DFT results

r2SCAN gives NbMoTiO$_6$ [P$\bar{3}$1c, #163] (remark: not the ground state; doubtful) a directional harmonic mean hole mass ⟨1/m$_h$*⟩⁻¹ of 1.707 mₑ.

r²SCAN-L predicts that BaMnOsO6 [P312] (-1.5% biaxial strain in the (0001) plane) has a net magnetization of 0.6 μB per atom.

SevenNet-0 (machine-learned potential) predicts that SrPdSi2 [Cmcm] has a formation energy per atom of -0.6 eV per atom.

GW (G₀W₀@PBE) gives TiHfO$_4$ [P$\bar{4}$m2, #115] a theoretical minimum direct energy gap of 4.021 eV.

PBEsol predicts that Zn$_2$Au [Immm, #71] has a bulk modulus B$_0$ of 119 GPa.

LDA predicts that Cs2PdH6 [Fm-3m] has a mean atomic volume of 18 Å3/atom.

PBEsol gives PbSeS [P4/mbm, #127] a mean atomic volume of 25 Å3/atom.

LDA gives NiCoCl$_6$ [R$\bar{3}$m, #166] a spin polarisation near the Fermi level of 28.81 % and a largest atomic spin magnetic moment of 0.722 Bohr magnetons.

r²SCAN+rVV10 predicts that GeClBr [C2/m] (at 2 GPa) has a maximum first-shell bond length around germanium of 3.169 Å and a change in cell volume of -10.06 %.

HSEsol predicts that C$_6$H$_3$Cl$_3$ [C2/c, #15] (at a pressure of 2 GPa) has a theoretical minimum direct energy gap of 4.373 eV and a directional harmonic mean hole mass ⟨1/m$_h$*⟩⁻¹ of 1.514 mₑ.

r2SCAN gives NbTaSc$_2$O$_8$ [P2, #3] a formation energy per atom of -3.5 eV per atom.

MACE-MPA-0 (machine-learned potential) gives GaAu$_2$Mn [Fm$\bar{3}$m, #225] a formation energy per atom of -0.1 eV per atom.

HSE06 gives Mg$_4$CaBaAs$_4$ [Cmme, #67] a theoretical density of 3.895 g/cm³, an average nearest-neighbor distance of 2.790 Å, a unit cell dimension a of 6.018 Å, a lattice parameter b of 13.53 Å, a unit-cell edge length c of 12.03 Å and an As-site bond length averaged over the 4 nearest neighbours of 2.661 Å.

Measurements on unstrained MgTe (P63mc) find a volume of 33.00 Å³/atom (diffraction). r²SCAN+SOC gives MgTe [P4$_2$/mnm, #136] (+0.5% uniaxial deformation along [100]) a mean atomic volume of 35 Å3/atom.

r2SCAN gives Sn$_3$Au$_2$In$_2$ [I4/mmm, #139] (+1.5% uniaxial deformation along [010]) a mean density of states in a window of roughly ±0.2 eV centred on E$_F$ of 0.398 states/eV per atom.

Measurements on WMgO4 (P2/c) find an optical gap of 4.17 eV (at an unstated temperature, by ultraviolet–visible spectroscopy, on a sample made by solid-state reaction). M06-SX predicts that wolframite-type WMgO$_4$ ((001)-plane biaxial strain: +1%) has a theoretical E$_{gap}$ of 5.6 eV.